Computed values

Crystal; Space group; Case; Method; Remark; Result; measured
Ba4Mg5La; P4/mmm; -; r2SCAN; -; electronic density of states near the Fermi level (within about 0.4 eV) 0.939 states/eV per atom; -
In₃Ga₃P₂As₄; P3m1, no. 156; Hg incorporated on the In sublattice (next to 4 P), 1 in 9; PBEsol; -; ΔE_sub 1.12 eV; -
PbVAsO₆; P312, no. 149; neutral O vacancy defect, 27-atom cell; r²SCAN+rVV10; -; "net μ_spin per cell 2 μB; largest local magnetic moment (spin contribution) 0.791 μB"; -
MgTiF₆ (magnesium hexafluorotitanate); R3̄, no. 148; Zr incorporated on the Ti sublattice, 1 in 4; r2SCAN; doubtful: the cell may not be fully relaxed; "lattice parameter a 5.398 Å; c 13.39 Å"; -
α-germanium monoselenide; Pnma, no. 62; Co incorporated on the Ge sublattice, 1 in 16; HSE06; -; "calculated largest eigenvalue gap in the neighborhood of the Fermi level 1.437 eV; calculated HOMO-LUMO gap 1.437 eV; net μ_spin per cell 3 μB; largest local magnetic moment (spin contribution) 2.529 μB"; undoped GeSe (Pnma): band gap = 1.0 eV (single crystal, optical absorption)
chalcopyrite cadmium germanium arsenide; -; Au incorporated on the Ge sublattice, 1 in 8; r2SCAN; -; "lattice parameter a 5.970 Å; c 11.39 Å; average distance from the dopant site to its 4 nearest neighbors 2.494 Å; change in cell volume per atom 0.440 %"; -
Ag₂Se (silver(I) selenide); Pnma, no. 62; -; PBEsol; -; atomic volume 19.4 A^3/atom; Ag2Se (P212121): volume = 19.86 Å³/atom (290 K, diffraction)
Fr3K2AgSb2; R-3m; neutral Sb-on-Ag antisite, 32-atom cell; PBE0; doubtful; "calculated largest eigenvalue gap in the neighborhood of the Fermi level 0.961 eV; calculated HOMO-LUMO gap 0.961 eV"; -
HfZrCSb; P3̄m1, no. 164; -; PBEsol; -; lowest zone-center optical phonon frequency (negative if imaginary) 69.20 1/cm; -
HfPdSb; P6̄2m, no. 189; -; r2SCAN; -; "lattice parameter a 6.980 Å; c 4.147 Å; crystallographic density D_x 11.58 g/cc; mean nearest-neighbour distance 2.725 Å; average distance between Sb and its 9 nearest neighbours 2.828 Å"; -
Ta₄Nb₂VC₇; R3m, no. 160; Sn incorporated on the Ta sublattice (site 3 of 4), 25% Sn; r2SCAN; -; "lattice parameter a 3.152 Å; c 54.55 Å; average distance from the dopant site to its 6 nearest neighbors 2.335 Å; change in cell volume per atom 2.913 %"; -
In₄PAsSb₂; I4̄2m, no. 121; Sn incorporated on the In sublattice, 1 in 16; HSE06; doubtful; "net μ_spin per cell 0.250 μB; largest local magnetic moment (spin contribution) 0.041 μB"; -
Cs₂KIrH₆; Fm3̄m, no. 225; -; r2SCAN; doubtful; orientationally averaged effective hole mass (harmonic average) 8.143 mₑ; -
RbKAuSb; Amm2, no. 38; Pb incorporated on the Au sublattice, 1 in 8; PBEsol; -; "net μ_spin per cell 1 μB; largest local magnetic moment (spin contribution) 0.211 μB"; -
RbSc5Se8; C2/m; -; LDA; doubtful: it includes the strain energy of another functional's geometry; ΔE_f -1.80 eV per atom; -
VRu₃Ge₂(101) surface; P4/mmm, no. 123; 8.5 Å film; HSE12; -; "electronic density of states near the Fermi level (within about 0.2 eV) 0.288 states/eV per atom; spin polarization near the Fermi level -4.58 %; largest local magnetic moment (spin contribution) 1.119 μB"; -
HfTiNb2Ge2; I4mm; (100) surface, 7.6 Å film; r2SCAN; -; electronic density of states near the Fermi level (within about 0.2 eV) 1.106 states/eV per atom; -
NbNi₂Al₅; C2/m, no. 12; Co incorporated on the Ni sublattice, 1 in 8; r2SCAN; -; electronic density of states near the Fermi level (within about 0.4 eV) 0.297 states/eV per atom; -
BaIn₂Sb; P4mm, no. 99; neutral In vacancy defect, 32-atom cell, from the pure elements; r²SCAN+SOC; doubtful: it includes the strain energy of another functional's geometry; energy of formation 0.46 eV; -
YTlSeTe; R3m; neutral Tl vacancy, 28-atom cell, from the pure elements; PBEsol; -; energy of formation 0.95 eV; -
CaMnFeGe2; I-4m2; (100) surface, 7.7 Å film; HSE06; -; "electronic density of states near the Fermi level (within about 0.2 eV) 0.331 states/eV per atom; spin polarization near the Fermi level 22.00 %; largest local magnetic moment (spin contribution) 3.788 μB"; -
Zr₂NbRh; P4/mmm, no. 123; -; r2SCAN; -; "electronic density of states near the Fermi level (within about 0.2 eV) 0.969 states/eV per atom; average electron speed at the Fermi level 3.547 10⁵ m/s"; -
Au7CuIn2Sb2; C2/m; neutral Cu-on-In antisite, 24-atom cell, from the pure elements; PBEsol; -; energy of formation 1.50 eV; -
ScAlGe(100) surface; C2/m, no. 12; 12.3 Å film; r2SCAN; -; specific surface energy 1.04 J m-2; -